Crystal & Space group & System & Theory & Volume [Å³ per atom] & observed \\
\hline
tetragonal barium titanium oxide & - & +1.2% uniaxial deformation along [001] & PBE & 13.6 & unstrained BaTiO3 (P4mm): volume 12.86 Å³/atom (diffraction) \\
AuCu3As2 & P-4m2, no. 115 & - & MACE-MPA-0 (machine-learned potential) & 15.7 & - \\
ScZnInO4 & R3m & +1% biaxial strain in the (0001) plane & SevenNet-l3i5 (machine-learned potential) & 13.2 & - \\
InSn & P63/mmc, no. 194 & (11-20)-plane biaxial strain: -0.5% & MACE-MPA-0 (machine-learned potential) & 29.7 & - \\